Computed values

Formula & Space group & Case & Functional & Remark & Result & lab value \\
\hline
SnSiO$_{3}$ & R$\bar{3}$ & - & PET-OMat-S (machine-learned potential) & - & bulk modulus B$_{0}$ 44 GPa & - \\
Au$_{2}$Cu & P4/nmm & - & EAM (force field) & - & volume per atom 15.4 Å³/atom & - \\
3R-molybdenum diselenide & R3m & +1.5% uniaxial strain along [11-20], other dimensions held & PET-OMAD-S+D3(BJ) (machine-learned potential) & without LO-TO splitting & highest optical phonon frequency at Γ 351 cm^-1 & MoSe2 (2H, P63/mmc): highest zone-centre phonon 353 cm⁻¹ (few layers, film, 2 layers, 300 K, confocal Raman) \\
LaRu$_{2}$SiAs & I4mm & -1% biaxial strain in the (001) plane & r2SCAN & - & unit-cell edge length a 4.179 Å; cell parameter along the c axis 10.31 Å; mass per unit volume 8.187 g/cm^3; nearest-neighbor distance averaged over all atoms 2.549 Å; min. Si–1NN distance 2.355 Å; distance from Si to its farthest first-shell neighbor 2.355 Å & - \\
Ni$_{2}$RhAl & P4/mmm & - & PET-OMat-S (machine-learned potential) & - & elastic stiffness coefficient c$_{44}$ 113.1 GPa; polycrystalline Poisson's ratio ν (Hill average) 0.336 & - \\
Ga$_{2}$AlPAs$_{2}$ & P3m1 & - & HSE06 & - & theoretical minimum direct energy gap 2.015 eV & - \\
MgZrPtAg & F$\bar{4}$3m & - & EAM (force field) & - & G$_{VRH}$ 34.74 GPa; modulus of elasticity (Hill average) 96.53 GPa; elastic stiffness coefficient c$_{11}$ 160.7 GPa; elastic stiffness coefficient c$_{12}$ 138.2 GPa; elastic stiffness coefficient c$_{44}$ 70.46 GPa; polycrystalline Poisson's ratio ν (Hill average) 0.390 & - \\
AgZn$_{2}$InO$_{4}$ & I$\bar{4}$2m & - & WC & doubtful: it includes the strain energy of another functional's geometry & enthalpy of formation -1.12 eV per atom & - \\
BaSbAs & Amm2 & at 3 GPa & r2SCAN & doubtful & DOS within ~0.2 eV of E$_{F}$ 0.267 states/eV per atom & - \\
In$_{2}$GaAlO$_{6}$ & P$\bar{6}$m2 & - & PBEsol & - & lowest zone-center optical phonon frequency (negative if imaginary) 87.41 cm^-1; relative permittivity ε$_{r}$ (electronic contribution, averaged over directions) 4.232; average lattice thermal conductivity at 300 K 21.52 W/(m K); κ$_{L}$ (⊥ c, 300 K) 22.99 W/(m K); Tr(κ$_{L}$)/3 at 300 K with zero isotopic mass variance 21.59 W/(m K); zero-frequency electronic refractive index (directional average) 2.057 & - \\
V2Pd & P4/nmm & - & rSCAN & - & DOS within ~0.2 eV of E$_{F}$ 0.880 states/eV per atom & - \\
ordered Ta$_{0.75}$Nb$_{0.25}$Al & Pm & - & PBEsol & - & enthalpy of formation -0.20 eV per atom & - \\
Ta$_{5}$ZrCN$_{2}$ & P3m1 & - & PET-OMat-S (machine-learned potential) & - & G$_{VRH}$ 101.3 GPa; modulus of elasticity (Hill average) 264.5 GPa; elastic stiffness coefficient c$_{11}$ 378.6 GPa; elastic stiffness coefficient c$_{12}$ 126.6 GPa; elastic stiffness coefficient c$_{13}$ 157.7 GPa; elastic stiffness coefficient c$_{33}$ 409.9 GPa & - \\
NbSiSe & P4/nmm & - & optPBE-vdW & - & theoretical E$_{gap}$ 0.00 eV & - \\
Zr$_{2}$Cu$_{2}$GeSiSb$_{2}$ & P$\bar{4}$m2 & - & PBEsol & - & enthalpy of formation -0.47 eV per atom & - \\
KRbLaBiSe$_{4}$ & P2/m & - & PBEsol & - & volume per atom 31.5 Å³/atom & - \\
Rb$_{2}$Na$_{4}$Ag$_{2}$S$_{3}$O & Pm & - & PBEsol & doubtful: it relaxed to a cell whose proportions differ from the given one's by over 8% & conduction-band effective mass 0.53 mₑ & - \\
RhCu$_{2}$In & Cmmm & - & r2SCAN & - & volume per atom 14.2 Å³/atom & - \\
MgAg$_{3}$ & Pmmm & - & OFR2 & - & DOS within ~0.2 eV of E$_{F}$ 0.290 states/eV per atom; Fermi-surface average of v$_{F}$ 10.88 10⁵ m/s & - \\
indium arsenate (InAsO$_{4}$) & Cmcm & - & SCAN & doubtful: it includes the strain energy of another functional's geometry & enthalpy of formation -1.61 eV per atom & InAsO4 (phase not stated): formation enthalpy -233.8 kcal/mol, or -1.69 eV/atom (298 K) \\
KYIn2Br6 & R3 & - & PET-OMat-S (machine-learned potential) & - & G$_{VRH}$ 3.49 GPa; modulus of elasticity (Hill average) 9.51 GPa; elastic stiffness coefficient c$_{11}$ 18.63 GPa; elastic stiffness coefficient c$_{12}$ 12.92 GPa; elastic stiffness coefficient c$_{13}$ 8.68 GPa; elastic stiffness coefficient c$_{33}$ 11.95 GPa & - \\
Ti$_{8}$Fe$_{2}$ZnCd & I4/mmm & - & r2SCAN & - & enthalpy of formation -0.12 eV per atom & - \\
IrPd & P4/mmm & - & N12 & - & bulk modulus B$_{0}$ 268 GPa & - \\
NiLi$_{7}$ & Fm$\bar{3}$m & - & LDA & - & enthalpy of formation 0.09 eV per atom & - \\
Nb$_{4}$CuGaC$_{2}$ & P$\bar{6}$m2 & - & SevenNet-0 (machine-learned potential) & - & bulk modulus B$_{0}$ 149 GPa & - \\
KMgAsCl$_{6}$ & P312 & on the lattice of KMgSbCl6 & PBEsol & - & theoretical minimum direct energy gap 3.545 eV & - \\
SrMg$_{5}$As$_{4}$ & P$\bar{3}$m1 & - & r2SCAN+rVV10 & - & hole effective mass m$_{h}$* harmonically averaged over directions 0.266 mₑ & - \\
InAu$_{2}$Bi & Pmmn & - & AM05 & - & DOS within ~0.2 eV of E$_{F}$ 0.391 states/eV per atom & - \\
Al$_2$GaInSb$_4$ & Cm & - & AM05 & - & hole effective mass m$_{h}$* harmonically averaged over directions 0.077 mₑ & - \\
CdMg6S7 & R3m & - & r2SCAN+rVV10 & - & volume per atom 22.9 Å³/atom & - \\
La$_{3}$YTe$_{4}$F$_{4}$ & P2/m & - & PBEsol & - & conduction-band effective mass 0.45 mₑ & - \\
MnCu$_{5}$ & Cmmm & - & r2SCAN & - & net magnetic moment μ 0.70 μ_B/atom & - \\